CoHg$_{2}$Ni (P4/mmm, no. 123) by TM (remark: not the ground state) -> net spin moment 0.4 Bohr magnetons per atom
AgBrF$_{3}$Na$_{3}$ (Pm-3m, no. 221) by HSE06 -> bulk elastic modulus 36 GPa
Ga$_{2}$LaZn (P4/mmm, no. 123) by WC -> average DOS within approximately ±0.2 eV of the Fermi level 0.497 states/eV per atom, average Fermi velocity 5.381 10⁵ m/s
GaInLaY (P4mm, no. 99) by HISS+SOC -> calculated energy band gap 0.0 eV
AgFeI$_{4}$ (I-4, no. 82) by HSE06 (remark: not the ground state) -> net spin moment 0.8 Bohr magnetons per atom
AlMo (Pmma, no. 51) by HSE06 -> average DOS within approximately ±0.2 eV of the Fermi level 0.475 states/eV per atom, average Fermi velocity 5.471 10⁵ m/s
Ba$_{2}$HfO$_{6}$Zr (P4/mmm, no. 123) by r2SCAN -> a 5.918 Å, lattice constant c 4.184 Å, theoretical density 7.255 g cm⁻³, mean NN distance 2.259 Å, distance from zirconium to the closest atom in its first coordination shell 2.092 Å, d$_{max}$ from Zr to its first coordination shell 2.106 Å
HfMgO$_{3}$ (C2/m, no. 12) by r2SCAN+D3(BJ) -> static relative permittivity 15
BaMn2Bi2 (P-3m1) by r2SCAN+SOC (remark: not the ground state) -> average DOS within approximately ±0.2 eV of the Fermi level 0.209 states/eV per atom, highest spin magnetic moment among all atomic sites 4.439 μ_B, largest orbital moment magnitude on any atom 0.030 μ_B [measured: BaMn2Bi2 (ThCr2Si2-type, I4/mmm): ordered moment = 3.83 μB (single crystal, for Mn, 4 K, single-crystal neutron diffraction)]
CdCN2 (R-3m), +1% biaxial strain in the (0001) plane, other dimensions held by r2SCAN -> static relative permittivity 12
CaF$_{6}$Ti (C2/m, no. 12) by mBEEF -> volume per atom 18 A^3/atom [measured: CaF6Ti (R-3m): volume = 16.99 Å³/atom (diffraction)]
CdHg2Zn2Se5 (R3m), +2.4% biaxial strain in the (0001) plane by PET-OMAD-S (machine-learned potential) -> softest optical mode frequency at q = 0 (negative if unstable) 18.97 cm^-1
GeMn$_{2}$ (P6$_{3}$/mmc, no. 194), +4.5% shear deformation between [0001] and [11-20] by r2SCAN (remark: without LO-TO splitting) -> highest optical phonon frequency at Γ 278 cm^-1
Ba$_{2}$LaO$_{6}$Ta (R-3, no. 148) by r2SCAN -> static relative permittivity 45 [measured: Ba(La0.5Ta0.5)O3 (alloy): static permittivity = 37 (ceramic, microwave frequency)]
BeCdHg$_{2}$Te$_{4}$ (I-4, no. 82) by r2SCAN -> volume per atom 32 A^3/atom
NbS$_{4}$Y (C2/c, no. 15) by r2SCAN -> mean first-shell distance ⟨R⟩ for the S site 2.400 Å